Crystal; Symmetry; System; experiment; Theory; Remark; Net moment [μB/atom]
Mn5PbS6; P3m1; -; -; LDA; -; 1.98
AgCuNiSn; Pmmm; on the lattice of AgCuPdSn; -; r2SCAN; -; 0.00
NiO4V; C2/m; -; -; PBEsol; -; 0.09
CrSiTe3; R-3; -; saturation moment per atom 0.56 μB (single crystal, 2 K, vibrating sample magnetometry); r2SCAN+rVV10; -; 0.60
CrNaS2; P-3m1; using the NaRhS2 cell parameters; -; LDA; -; 0.75
Co8TaTiW2; P3m1; -; -; v2-sregTM; -; 0.76
Mn3Pt5; P2/m; -1% biaxial strain in the (001) plane; -; HISS; -; 0.00
AgFeO2; P63/mmc; spins up-down-up-down; -; PBEsol; -; 0.00
α-Cl3Ti; R-3; -; -; TPSS; -; 0.25
Co2Ru2GeSi; P4mm; -; -; PBEsol; -; 0.37
C8CoFeMg6; P-1; -; -; BEEF-vdW; -; 0.07
MnPdNi6; P-6m2; -; -; PBEsol; -; 0.95
ordered Ta0.5Nb0.5Fe2Pt; P4/mmm; ferromagnetic; -; r2SCAN; -; 0.72
Ni15Pt; P-6m2; -; -; PBEsol+SOC; -; 0.58
ordered CrSeCl0.5I0.5; Pmm2; +2% isotropic strain within the (001) plane; -; r2SCAN+rVV10; -; 1.00
CmS2; P21/m; -1.6% uniaxial strain along [001]; -; HSE06; -; 0.00
AlCoU; P-62m; +1.5% isotropic strain within the (0001) plane; -; r2SCAN; doubtful: a reported test of magnetic order or of stability may not show what is said of it; 0.52
F6NiPt; R-3; -; saturation moment per atom 0.136 μB (LiSbF6 type, 4.2 K, magnetization vs 1/H); r2SCAN; -; 0.25
MnO4TiV; Cm; +1.6% isotropic strain within the (010) plane; -; r2SCAN; -; 0.39
Li14Mn2O9; P-3; +3% isotropic strain within the (0001) plane; -; PBEsol; -; 0.40
D019 Co3W; P63/mmc; +2.4% isotropic strain within the (0001) plane; -; PBEsol; -; 0.19
Mn3Fe2Co2; Fmmm; +1.6% uniaxial strain along [001]; -; PBEsol; -; 1.51
PdF2-type CoF2; -; spin arrangement: tetrahedral; -; PBEsol; -; 0.00
CuNi4Pt3; I4/mmm; -; -; HISS; -; 0.51
C10H2CuF12O4; P-1; under 3 GPa pressure; -; HSE06+D3(BJ); -; 0.03
CrN5Nb2Ti2; R-3m; R-3m chemical order, 14% hetero-pairs; -; HSE06; -; 0.19
CeSn; Pm-3m; -; -; HSE06; -; 0.62
NiTi; P31m; under uniaxial strain of +2% in the [0001] direction, other dimensions fixed; -; PBEsol; -; 0.00
NpOSe; P4/nmm; +1.6% uniaxial strain along [100]; -; PBEsol+SOC; -; 0.89
double perovskite Ba2LuO6Ru; -; initialized in the P-1 phase; -; HSE06; not the ground state; 0.30
I2Mn; C2/m; using the MnAt2 cell parameters; -; LDA; -; 0.00
TaMnRh6; P4/mmm; -; -; mBEEF; -; 0.46